Simulation summary

With HSE12s, we obtain for Ni2CuGa in P4/mmm an average DOS within approximately ±0.2 eV of the Fermi level of 0.192 states/eV per atom. Measurements on unstrained Ni3Al (cubic Cu3Au type (L1_2), Pm-3m) find an ordered moment of 0.075 μB (for Ni, magnetisation). Calculations on gamma′-trinickel aluminide in Pm-3m ((110) plane strained biaxially by +1.2%) with DFT (PBEsol) yield an average DOS within approximately ±0.2 eV of the Fermi level of 0.903 states/eV per atom, a Fermi velocity averaged over the Fermi surface of 2.362 10⁵ m/s, a DOS spin polarization near E_F of -40.04 %, a maximum atom-resolved spin moment of 0.260 Bohr magnetons, a strain energy E_s of 3.915 meV atom⁻¹ and a mean in-plane stress (negative in compression) of 4.710 GPa. Calculations on In3BN2P2 in P-4m2 with r²SCAN+rVV10 yield an average DOS within approximately ±0.2 eV of the Fermi level of 0.098 states/eV per atom. With DFT (PBEsol), we obtain for NiAg5 in Cmmm (+1.5% (001) biaxial strain, out-of-plane dimension fixed) an average DOS within approximately ±0.2 eV of the Fermi level of 0.395 states/eV per atom, a strain energy E_s of 5.634 meV atom⁻¹ and a mean in-plane stress (negative in compression) of 3.690 GPa.